DFT results

PET-OMat-S+D3(BJ) (machine-learned potential) predicts that 2H-tungsten diselenide (P6_3/mmc, no. 194) (-1.2% (0001) biaxial strain) (remark: without LO-TO splitting) has an ω_max(Γ) of 308 cm-1. Measurements on unstrained WSe2 (P63/mmc) find a highest zone-centre phonon of 310 cm⁻¹ (resonant Raman scattering).
SevenNet-l3i5 (machine-learned potential) gives Sc2GeSiO7 (Cm, no. 8) (remark: without LO-TO splitting) an ω_max(Γ) of 1037 cm-1.